Computed values

At the PBEsol+SOC level, the (110) surface plane of ScMnRh₂ in No. 225 (thickness t = 4.4 Å) shows a near-Fermi-level density of states (DOS, window half-width ≈ 0.2 eV) of 0.858 states/eV per atom, a largest atomic spin magnetic moment of 3.510 μB and a largest single-atom μ_orb (magnitude) of 0.014 μB.
At the vdW-DF2 level, Ag_{Ru} in HfRuCo₂B in No. 10 (sublattice concentration 1/6) shows a near-Fermi-level density of states (DOS, window half-width ≈ 0.4 eV) of 0.487 states/eV per atom, a spin polarization near the Fermi level of -16.82 %, a net spin magnetic moment per cell of 2.797 μB and a largest atomic spin magnetic moment of 0.340 μB.
At the PBEsol level, Mn substituting for Fe in VFeF6 in R-3 (1 in 4) (remark: doubtful: the moment doesn't fit the electron count, so bands are partly filled on this k-mesh) shows a near-Fermi-level density of states (DOS, window half-width ≈ 0.4 eV) of 0.565 states/eV per atom, a spin polarization near the Fermi level of -82.33 %, a net spin magnetic moment per cell of 12.89 μB and a largest atomic spin magnetic moment of 4.170 μB.
According to HSE06, the (001) surface of Pb2STe in C2/m (21.5 Å film) has an E_vac − E_VBM of 4.33 eV.
According to r²SCAN-L, v_{Pt}⁰ (site 2 of 3) in Mg₂Pt₅Au in No. 55 (32 atoms/cell) has a near-Fermi-level density of states (DOS, window half-width ≈ 0.4 eV) of 0.724 states/eV per atom.
At the HSE06 level, the (10-10) surface plane of RbK₂I₃ in No. 164 (thickness t = 13.1 Å) shows a conduction band minimum below the vacuum level of 1.86 eV.
According to PBEsol, Ti₂TaSi₆ in No. 21 has a near-Fermi-level density of states (DOS, window half-width ≈ 0.4 eV) of 0.311 states/eV per atom, a VRH shear modulus G of 141.4 GPa, a Hill-averaged Young's modulus of 331.8 GPa, a maximum zone-centre vibrational frequency of the computational cell of 408.1 1/cm, a Poisson's ratio (Hill) of 0.173 and a longitudinal wave velocity of the polycrystalline aggregate of 7.801 km s⁻¹.
According to r²SCAN+rVV10, Cd_{Ga} (site 3 of 3) in Ga₇P₃As₄ in No. 146 (sublattice concentration 1/14) has a calculated largest eigenvalue gap in the neighborhood of the Fermi level of 1.290 eV and a calculated HOMO-LUMO gap of 0.000 eV.
At the PBEsol level, Sc_{Ti} (next to 7 Co and 7 Ti) in Ti₄Co₃ in No. 148 (sublattice concentration 1/16) shows a substitution energy E_sub of 0.31 eV.
At the HISS level, the (10-10) surface plane of hexagonal zirconium monoxide in No. 189 (thickness t = 7.6 Å) (remark: doubtful: it includes the strain energy of another functional's geometry) shows a surface energy per unit area of 2.66 J m⁻².
At the PET-MAD-S 1.6+D3(BJ) (machine-learned potential) level, W₂SnS₄Se₂ in No. 8 shows a softest optical mode frequency at q = 0 (negative if unstable) of 66.82 1/cm.
In experiments on undoped Cu2ZnGeS4 (I-4), the band gap is 2.07 eV (300 K, optical transmission). According to HSE06, Au substituting for Ge in kesterite Cu2ZnGeS4 in I-4 (1 in 5) has a calculated largest eigenvalue gap in the neighborhood of the Fermi level of 1.351 eV and a calculated HOMO-LUMO gap of 0.000 eV.